Computed values

According to MACE-MPA-0 (machine-learned potential), Zr3Pt4Sb2As2 (I-42m, no. 121) has an elastic constant C44 of 38.47 GPa, a Poisson's ratio (Hill average) of 0.363, a longitudinal speed of sound in a polycrystal of 4.017 km/s, a transverse speed of sound in a polycrystal of 1.863 km/s and an elastic Debye temperature of 222.2 K.
According to PBEsol+DMFT, Co2Pt4AuCu (P4mm, no. 99) (ε_biax = -1.5% in the (110) plane) has a largest lasting moment of a d shell in the paramagnet of 1.418 μB, a largest instantaneous moment of a d shell of 1.834 μB and a mass enhancement of the quasiparticles of 2.616.
According to PET-OMAD-S (machine-learned potential), Nb5Se4 (I4/m, no. 87) (uniaxial [100] strain of +0.75%) has a volume of 18.4 Å³ per atom.
At the HSE06 level, SnGe2C3Si2 (P1, no. 1) (ε_biax = +2.4% in the (001) plane) shows a calculated band gap of 0.53 eV.
According to GLLB-SC, anti-K2NiF4-type K4OBr2 (uniaxially strained by +3% along [110], zero transverse strain) has a calculated smallest direct gap of 4.426 eV.
At the PBEsol level, Cs3AsO2S2 (Imm2) shows a density of 3.787 g/cm³, a mean distance to the nearest neighbour of 2.361 Å, a lattice constant a of 6.815 Å, a lattice constant b of 10.40 Å, a lattice constant c of 7.052 Å and a mean distance from the As site to its 2 nearest neighbours of 1.714 Å.
At the MACE-MPA-0 (machine-learned potential) level, Ca4Au2O (P21/m) shows a bulk modulus of 34 GPa.
According to r2SCAN, Ta3W2Nb3 (Imm2) (at 8 GPa) has a density of states within about 0.2 eV of the Fermi level of 0.983 states/eV per atom.
According to HSE06, 3R-silver aluminate has a calculated band gap of 2.83 eV. When it is measured, the band gap is 3.2 eV (3-layer polytype, powder, diffuse reflectance).
According to PBEsol, rutile tungsten dioxide (pressure: 4.5 GPa) has a density of states within about 0.2 eV of the Fermi level of 0.281 states/eV per atom.
At the MACE-MPA-0 (machine-learned potential) level, perovskite cadmium metastannate shows a formation energy of -1.56 eV per atom.
At the r2SCAN level, Ga4Al4Sb5As3 (P3m1, no. 156) (ε_biax = -0.75% in the (11-20) plane) shows a lattice constant a of 4.196 Å, a lattice constant c of 27.59 Å, a density of 4.788 g/cm³, a mean distance to the nearest neighbour of 2.549 Å, a shortest distance from As to its first shell of neighbours of 2.458 Å and a longest distance from As to its first shell of neighbours of 2.546 Å.
At the WC level, Sr2SH2 (P-3m1, no. 164) shows a hole mass (harmonic mean over directions) of 0.548 m_e and a median energy of the optical transitions of 6.234 eV.
At the PBEsol level, Mg2HgZnSeTe3 (Pmm2, no. 25) shows a volume of 30.6 Å³ per atom.
According to DSH, cyclohexasulfur (sulfur) (ε_biax = +0.75% in the (0001) plane) has a calculated band gap of 4.26 eV. As measured, unstrained S (native sulfur, Fddd) has a band gap of 2.6 eV (approximate).
According to PBEsol, RuTi2O6 (P312, no. 149) has a volume of 10.2 Å³ per atom.
At the PET-MAD-S 1.6 (machine-learned potential) level, NbRu8 (I4/mmm, no. 139) shows an elastic constant C44 of 163.6 GPa, a Poisson's ratio (Hill average) of 0.307, a longitudinal speed of sound in a polycrystal of 5.769 km/s, a transverse speed of sound in a polycrystal of 3.043 km/s and an elastic Debye temperature of 419.6 K.
According to r2SCAN, CrFeSi2 (Fm-3m) has a volume of 11.1 Å³ per atom.
According to MS-B86bl, Ag3PSe4 (Pmn21) (+3% biaxial strain in the (001) plane) has a calculated smallest direct gap of 0.815 eV.
At the HSE06+BSE level, rhombohedral LAO shows a reflectance at 589 nm of 13.39 % and a refractive index at 589 nm of 2.155. In experiments on it, the refractive index is 2 (single crystal, at 611 nm).
At the MVS level, L12 TiCo3 (Pm-3m) (+3% biaxial strain in the (110) plane) (remark: doubtful) shows a magnetic moment of 0.70 μB per atom.
According to rSCAN, gallium vanadate (Cmcm, no. 63) (uniaxially strained by +1.5% along [100], zero transverse strain) has a calculated band gap of 3.47 eV.
According to LDA, tetradymite-type Bi2Se2Te (uniaxial [0001] strain of +2.4%) has an onset of strong absorption (10 per μm) of 1.236 eV, a reflectance at 589 nm of 60.82 %, a refractive index at 589 nm of 5.436, an extinction coefficient at 589 nm of 3.752, a refractive index at 193 nm of 1.012 and an extinction coefficient at 193 nm of 1.194.
According to PBEsol, PbMgSn2Te4 (Cmmm) has a formation energy of -0.44 eV per atom.
According to PBEsol, Ti5SnSi2 (I4/mcm) has a density of states within about 0.4 eV of the Fermi level of 1.128 states/eV per atom.
At the PBEsol+SOC level, Ca2PdAu3In2 (P3m1) (at 1 GPa) shows a volume of 20.8 Å³ per atom.
According to r2SCANh, Ba2Bi2O5 (P21/c, no. 14) (pressure: 4.5 GPa) has a calculated band gap of 2.72 eV.
According to GLLB-SC, wurtzite GeC (P63mc) (-0.75% biaxial strain in the (0001) plane) has a calculated smallest direct gap of 4.279 eV.
At the PBEsol level, Pd2CuIn (P4/mmm, no. 123) (ε_biax = -2% in the (110) plane) shows a calculated band gap of 0.00 eV.
At the MVS level, YPd5Al2 (I4/mmm, no. 139) shows a density of states within about 0.2 eV of the Fermi level of 0.257 states/eV per atom.
At the PBEsol level, ZrTi7N4 (Amm2, no. 38) (uniaxial [100] strain of +2.4%) shows a density of states within about 0.4 eV of the Fermi level of 0.539 states/eV per atom, an energy relative to the unstrained cell of 8.184 meV/atom and a uniaxial stress, positive in tension of 8.636 GPa.
At the r2SCAN level, BeMg2SeTe2 (Imm2) shows a median energy of the optical transitions of 5.807 eV.